Computed values

PBE predicts that alpha-MoB₂ (pressurized to 15 GPa) has a V/N of 8.4 Å³/atom. Experiment gives MoB2 (P6/mmm) at ambient pressure a volume of 8.27 Å³/atom (diffraction).
rigid-ion Morse (force field) gives zincblende ZnO a V/N of 11.7 Å³/atom. Experiment gives ZnO (P63mc) a volume of 11.90 Å³/atom (298 K, diffraction).
PBE gives C (Fd3̄m) (under biaxial strain of +2% in the (001) plane) a calculated band gap E_g of 3.79 eV. Measurements on unstrained C (diamond II, Fd-3m) find a band gap of 5.47 eV.
HSE06@PBE predicts that rocksalt SrTe (under biaxial strain of +0.8% in the (001) plane) has a calculated band gap E_g of 2.43 eV. Measurements on unstrained SrTe (Fm-3m) find a smallest direct gap of 3.6 eV (optical spectroscopy).
PBEsol gives Ba₂SrHg₃ (P3̄m1) a calculated band gap E_g of 0.00 eV.
PBEsol gives CsCl-type LuHg (Pm3̄m) (remark: without LO-TO splitting) a highest Γ-point phonon frequency of 87 cm⁻¹.
PET-OMAD-S (machine-learned potential) gives InGaN2 (R-3m) an elastic stiffness c44 of 96.09 GPa, a Hill-averaged Poisson ratio of 0.301, a polycrystalline longitudinal elastic wave velocity v_l of 6.255 km/s, a transverse wave speed c_T in a polycrystalline solid of 3.335 km/s and a θ_D from elastic constants of 498.7 K.
PBEsol gives zircon (ZrSiO₄) (pressurized to 5 GPa) a ΔV/V of -2.146 %.
LDA predicts that B2 RuAl (Pm3̄m) (pressurized to 12 GPa) (remark: without LO-TO splitting) has a highest Γ-point phonon frequency of 357 cm⁻¹.
PET-OMat-S (machine-learned potential) predicts that AlB2-type YB2 (P6/mmm) has a G_Hill of 147.3 GPa, a Hill-averaged Young's modulus of 332.8 GPa, an elastic stiffness c11 of 333.2 GPa, an elastic stiffness c12 of 36.01 GPa, an elastic stiffness c13 of 73.59 GPa and an elastic stiffness c33 of 315.4 GPa.
PBEsol predicts that NaScSe₂ (R3̄m) has a calculated band gap E_g of 1.15 eV.
GW (G₀W₀@PBEsol) predicts that zincblende GaP has a calculated band gap E_g of 2.18 eV. When GaP (F-43m) is measured, the band gap is 2.26 eV (300 K).
PBEsol predicts that HfV₃N₄ (P4/mmm) (constrained to the HfTi₃N₄ lattice) has a mean nearest-neighbor separation of 2.041 Å and a V-site bond length averaged over the 6 nearest neighbours of 2.142 Å.
PET-OMAD-S+D3(BJ) (machine-learned potential) predicts that ordered ZnS₀.₅Se₀.₅ (P4̄m2) (under biaxial strain of -2% in the (001) plane) has a V/N of 19.8 Å³/atom.
HSE06 predicts that zincblende CdSe (F4̄3m) has a calculated band gap E_g of 1.23 eV. Experiment gives it a band gap of 1.7 eV (sphalerite, 300 K, direct).
PBEsol gives hcp Ti (pressurized to 6 GPa) a lowest optical-branch frequency at the BZ center (negative for an imaginary mode) of 123.6 cm⁻¹, a phonon contribution to the basal-plane electrical resistivity at 300 K of 48.42 μΩ cm, a c-axis ρ_e-ph at 300 K of 45.20 μΩ cm, a λ_e-ph of 0.650 and an electron mean free path λ (300 K) of 2.677 nm. When Ti (P63/mmc) at ambient pressure is measured, the electron–phonon coupling constant is 0.38 (empirical, from tunnelling, Tc and specific heat). When Ti (hexagonal, P63/mmc) at ambient pressure is measured, the resistivity is 48 μΩ cm (single crystal, along c, 298 K). When Ti (α, hexagonal close-packed, P63/mmc) at ambient pressure is measured, the resistivity is 45.35 μΩ cm (single crystal, in the basal plane, 298 K).
PBEsol predicts that YAlN₂ (P3m1) (under biaxial strain of +1.5% in the (0001) plane) has a transverse wave speed c_T in a polycrystalline solid of 3.213 km/s and a θ_D from elastic constants of 443.5 K.
PBEsol predicts that CuAlTe₂ (I4̄2d) has a bulk modulus B_0 of 58 GPa.
PET-OMAD-S (machine-learned potential) gives ordered Mg₀.₂₅Zn₀.₇₅Se (Cm) a V/N of 23.3 Å³/atom.
optB86b-vdW predicts that WTaN₂ (P3m1) (remark: doubtful: it includes the strain energy of another functional's geometry) has a formation enthalpy of -0.51 eV per atom.
PBEsol predicts that hcp Li (P63/mmc) (+3% uniaxial strain along [0001]) has an intrinsic resistivity at 300 K of 9.6 μΩ cm. Experiment gives unstrained Li (Im-3m) a resistivity of 8.55 μΩ cm (273 K, conductivity).
PET-OMat-S (machine-learned potential) gives Zr₂CN (P3̄m1) a formation enthalpy of -1.25 eV per atom.
SevenNet-0 (machine-learned potential) predicts that Hf2CP (P-3m1) has a V/N of 15.3 Å³/atom.
PBEsol gives alpha-Tl (pressurized to 0.5 GPa) a density of states within about 0.2 eV of the Fermi energy of 0.403 states/eV per atom, a Fermi-surface average of v_F of 11.83 10⁵ m/s, a G_Hill of 6.60 GPa, a Hill-averaged Young's modulus of 18.75 GPa, an elastic stiffness c11 of 43.52 GPa and an elastic stiffness c12 of 37.70 GPa. Experiment gives Tl (P63/mmc) at ambient pressure a shear modulus of 2.7 GPa, a Young's modulus of 7.8 GPa and a C11 of 40.8 GPa (single crystal, 300 K). Experiment gives Tl (α-Tl, hcp, P63/mmc) at ambient pressure a C12 of 36.6 GPa.
SevenNet-l3i5 (machine-learned potential) predicts that ordered Mg₀.₅Hg₀.₅S (P4̄m2) has a lowest optical-branch frequency at the BZ center (negative for an imaginary mode) of 55.22 cm⁻¹.
PBEsol on HSE06 bands+SOC predicts that zincblende AlSb has an orientation-averaged electron mobility at 300 K of 344.4 cm²/(V s), an electron mobility at 300 K averaged over directions in the strained plane of 344.4 cm²/(V s), an electron mobility perpendicular to the strained plane at 300 K of 344.4 cm²/(V s), a one-third of the trace of the hole mobility tensor at 300 K of 463.7 cm²/(V s), an average hole mobility in the strained plane at 300 K of 463.7 cm²/(V s) and a 300 K hole mobility in the direction normal to the strained plane of 463.7 cm²/(V s). Measurements on it find an electron mobility of 200 cm²/(V s) (ZnS type) and a hole mobility of 420 cm²/(V s) (ZnS type).
HSE06@PBE predicts that hawleyite (CdS) (+3.6% [111] uniaxial strain, lateral dimensions fixed) has a calculated direct gap E_g,dir of 1.873 eV. Experimentally, unstrained CdS (zincblende, F-43m) has a band gap of 2.4 eV (300 K, direct).
PBE predicts that LaRu₂Si₂ (I4/mmm) (remark: doubtful: it includes the strain energy of another functional's geometry) has a formation enthalpy of -0.85 eV per atom.
PBEsol gives hieratite (K₂SiF₆) (pressurized to 3 GPa) a V/N of 13.2 Å³/atom. In the lab, K2SiF6 (Fm-3m) at ambient pressure shows a volume of 14.99 Å³/atom (diffraction).
r2SCAN gives anti-CdI2-type Ta₂C (under biaxial strain of -3.6% in the (0001) plane) (remark: without LO-TO splitting) a highest Γ-point phonon frequency of 703 cm⁻¹.
PBE predicts that CdZnS2 (P-4m2) has a m_e* of 0.15 m_0.
LDA predicts that V₃S₂ (R32) has a formation enthalpy of -0.72 eV per atom.